Simulation summary

* alpha-zirconium diiodide (P2<sub>1</sub>/m): HSE06+D3 calculated min. direct gap 0.774 eV; vs observed: band gap = 0.1 eV (α (β-MoTe2 type), approximate, electrical)
* La<sub>2</sub>Sc<sub>2</sub>Ge<sub>2</sub>N(100) surface (I4/mmm), 4.4 Å film: r²SCAN mean density of states in a window of roughly ±0.2 eV centred on E<sub>F</sub> 0.984 states/eV per atom
* HgCdSTe (R3m), neutral Te vacancy, 28-atom cell, from the pure elements: MACE-MPA-0+D3(BJ) (machine-learned potential) formation energy 1.38 eV
* Ti<sub>2</sub>Co<sub>3</sub>Ir<sub>2</sub>Pt (C2/m): r²SCAN formation enthalpy -0.45 eV per atom
* Sc<sub>5</sub>Si<sub>2</sub>Bi (Fmmm): rev-vdW-DF2 mean density of states in a window of roughly ±0.4 eV centred on E<sub>F</sub> 1.175 states/eV per atom
* Ga<sub>3</sub>AlP<sub>3</sub>Sb (Amm2), neutral antisite Al on the P sublattice (Al<sub>P</sub>) (next to 4 Ga), 32-atom cell, from the pure elements: r²SCAN formation energy 2.44 eV
* Pb<sub>5</sub>SnSe<sub>6</sub> (P2/m): GGA-PBEsol V/N 27.9 Å³/atom
* Hf2ZrTiSe8 (C2/m), sheet, 3 layers: rev-vdW-DF2 E<sub>vac</sub> − E<sub>CBM</sub> 5.53 eV
* WNi<sub>4</sub>(101) surface (I4/m), 9.0 Å film: GGA-PBEsol surface formation energy 3.22 J/m^2
* AlB2-type TaB2 (P6/mmm), W substituting for Ta, 1 in 8: LAK energy of substitution 1.93 eV
* PdPt4Ag3 (Amm2): GGA-PBEsol formation enthalpy -0.02 eV per atom
* Cd<sub>2</sub>Al<sub>8</sub>As<sub>7</sub>PS<sub>2</sub> (Pm): PET-OMAD-S (machine-learned potential) formation enthalpy -0.50 eV per atom
* BaBe2ZnB2O6F2 (P-3, No. 147), N substitutional on O, 16.7% N: GGA-PBEsol net μ<sub>spin</sub> per cell 1 μ_B, maximum spin magnetic moment on a single atom 0.457 μ_B
* L12 TaCo3 (Pm-3m), Sb substituting for Ta, 25% Sb: r²SCAN a-axis length 3.612 Å, ⟨d⟩ from the doped site to its 12 NNs 2.576 Å, volumetric strain based on volume per atom 1.023 %
* indium antimonide (InSb) (P3m1): HSE calculated widest band gap in the vicinity of the Fermi level 0.461 eV, calculated HOMO-LUMO gap 0.461 eV; vs observed: InSb (sphalerite, F-43m): band gap = 0.17 eV (300 K, direct)
* Sc<sub>6</sub>HfTi<sub>3</sub>N<sub>8</sub> (Cm): GAM mean density of states in a window of roughly ±0.4 eV centred on E<sub>F</sub> 0.386 states/eV per atom
* RhNiCu<sub>4</sub> (P4/mmm): PBEsol+DMFT maximum long-time d-shell magnetic moment in the paramagnetic phase 0.236 μ_B, maximum short-time (τ = 0) d-shell moment 1.182 μ_B, quasiparticle mass enhancement 1.396
* Sb<sub>6</sub>SSe<sub>3</sub>Te<sub>5</sub> (P1): HSE06+D3(BJ) calculated widest band gap in the vicinity of the Fermi level 0.435 eV, calculated HOMO-LUMO gap 0.435 eV
* TiCu2Sb (P4/mmm), neutral Ti-on-Sb antisite, 32-atom cell: SG4 mean density of states in a window of roughly ±0.4 eV centred on E<sub>F</sub> 0.662 states/eV per atom
* SrY<sub>3</sub>Pd<sub>4</sub> (Cm): MS0 (remark: doubtful: it includes the strain energy of another functional's geometry) enthalpy of mixing ΔH<sub>mix</sub> from the Cmcm end members YPd and SrPd 47.22 meV per atom
* MnNi<sub>3</sub>Zn<sub>2</sub> (P4/mmm), substitutional Al impurity at the Zn site (Al<sub>Zn</sub>), 1 in 8: r²SCAN mean density of states in a window of roughly ±0.4 eV centred on E<sub>F</sub> 0.422 states/eV per atom, spin polarization near the Fermi level -16.91 %, net μ<sub>spin</sub> per cell 20.83 μ_B, maximum spin magnetic moment on a single atom 3.783 μ_B
* hexagonal magnesium boron nitride, substitutional Ti impurity at the Mg site (Ti<sub>Mg</sub>) (3-fold site), 1 in 24: TASK (remark: doubtful: the moment doesn't fit the electron count, so bands are partly filled on this k-mesh) net μ<sub>spin</sub> per cell 1.812 μ_B, maximum spin magnetic moment on a single atom 1.201 μ_B
* Ca<sub>2</sub>RuZn<sub>3</sub> (R-3m), neutral antisite Ca on the Ru sublattice (Ca<sub>Ru</sub>), 24-atom cell: GGA-PBEsol mean density of states in a window of roughly ±0.4 eV centred on E<sub>F</sub> 0.562 states/eV per atom
* rhombohedral aluminum carbide, substitutional Ir impurity at the Al site (Ir<sub>Al</sub>) (4-fold site), 1 in 36: HSE energy of substitution 4.14 eV
* Y<sub>4</sub>Sb<sub>3</sub>Te (Cmmm): PET-OMat-S (machine-learned potential) bulk elastic modulus 60 GPa
* ZnO2 (Pa-3), Zr substituting for Zn, 1 in 16: DD-r2SCANH (remark: doubtful: the result may owe much to the strain of another method's geometry) calculated widest band gap in the vicinity of the Fermi level 2.014 eV, calculated HOMO-LUMO gap 1.483 eV; vs observed: ZnO2 (Pa-3): band gap = 4.5 eV (nanostructure, optical measurement)
* chromium disulfide (CrS<sub>2</sub>) (R3m), two-dimensional crystal, 3 layers: HISS (remark: doubtful) IP 6.48 eV
* HfCl<sub>2</sub>Br<sub>2</sub> (P2/c), substitutional Se impurity at the Br site (Se<sub>Br</sub>), 1 in 12: r2SCAN+D3(BJ) energy of substitution 2.50 eV
* Pt<sub>4</sub>Ag(10-11) surface (R-3m), 7.2 Å film: GGA-PBEsol mean density of states in a window of roughly ±0.2 eV centred on E<sub>F</sub> 1.329 states/eV per atom
* Ba<sub>7</sub>Sr<sub>4</sub>Ca (P-3m1): HSE calculated band gap 0.00 eV
* FePtCu(100) surface (Imm2), 6.7 Å film: GGA-PBEsol work function φ 4.65 eV
* FrRuF6 (R-3m), (11-20) surface, 8.1 Å film: GGA-PBEsol IP 7.51 eV